Simulation summary

- BaSeBr [Immm]: DFT (PBEsol) (remark: without LO-TO splitting) highest phonon wavenumber at q = 0 (without LO–TO splitting) 272 1/cm
- Ir3Au [R-3m], +1% biaxial strain in the (0001) plane: DFT (PBEsol) (remark: without LO-TO splitting) highest phonon wavenumber at q = 0 (without LO–TO splitting) 205 1/cm
- TaNi2In [Fm-3m]: DFT-LDA (remark: without LO-TO splitting) highest phonon wavenumber at q = 0 (without LO–TO splitting) 202 1/cm
- CdZn4S2Te3 [R3m]: r2SCAN meta-GGA (remark: without LO-TO splitting) highest phonon wavenumber at q = 0 (without LO–TO splitting) 322 1/cm
- antifluorite distrontium silicide: PET-OMAD-S (machine-learned potential) (remark: without LO-TO splitting) highest phonon wavenumber at q = 0 (without LO–TO splitting) 183 1/cm
- Ca2Nb2O7 [Cmc21], on the lattice of Sr2Nb2O7: r2SCAN meta-GGA (remark: without LO-TO splitting) highest phonon wavenumber at q = 0 (without LO–TO splitting) 868 1/cm
- MgYIr2Ga2 [P-3m1], +2% (0001) biaxial strain: r2SCAN meta-GGA (remark: without LO-TO splitting) highest phonon wavenumber at q = 0 (without LO–TO splitting) 280 1/cm
- β-silicon nitride: PET-OMAD-S (machine-learned potential) (remark: without LO-TO splitting) highest phonon wavenumber at q = 0 (without LO–TO splitting) 1027 1/cm [measured: highest zone-centre phonon = 1047 cm⁻¹ (Raman)]
- B1 cadmium selenide, +1% (001) biaxial strain: optB86b-vdW (remark: without LO-TO splitting) highest phonon wavenumber at q = 0 (without LO–TO splitting) 109 1/cm [measured: unstrained CdSe (phase not stated): zone-centre TO phonon = 20.9 meV (mode labelled Gamma15)]
- MgHg3Te4 [I-42m]: PET-OMAD-S (machine-learned potential) (remark: without LO-TO splitting) highest phonon wavenumber at q = 0 (without LO–TO splitting) 235 1/cm
- KIF2 [P63/mmc]: PET-MAD-S 1.6 (machine-learned potential) (remark: without LO-TO splitting) highest phonon wavenumber at q = 0 (without LO–TO splitting) 483 1/cm
- titanium trisulfide (TiS3) [Cmcm]: DFT-LDA (remark: without LO-TO splitting) highest phonon wavenumber at q = 0 (without LO–TO splitting) 544 1/cm [measured: TiS3 (P21/m): highest zone-centre phonon = 559 cm⁻¹ (298 K, Ag mode, Raman)]
- Cd4SSe2Te [P-4m2], at 6 GPa: PBEsol+D3(BJ)-ATM (remark: without LO-TO splitting) highest phonon wavenumber at q = 0 (without LO–TO splitting) 315 1/cm
- ZrV4Mo [F-43m]: HSE06 hybrid DFT (remark: without LO-TO splitting) highest phonon wavenumber at q = 0 (without LO–TO splitting) 316 1/cm
- kesterite CZTS: DFT (PBEsol) (remark: without LO-TO splitting) highest phonon wavenumber at q = 0 (without LO–TO splitting) 339 1/cm [measured: highest zone-centre phonon = 352 cm⁻¹ (single crystal, polarised Raman scattering)]
- MgCuZn2Se4 [I-42m], same cell size and shape as MgAgZn2Se4: HSE06 hybrid DFT (remark: without LO-TO splitting) highest phonon wavenumber at q = 0 (without LO–TO splitting) 241 1/cm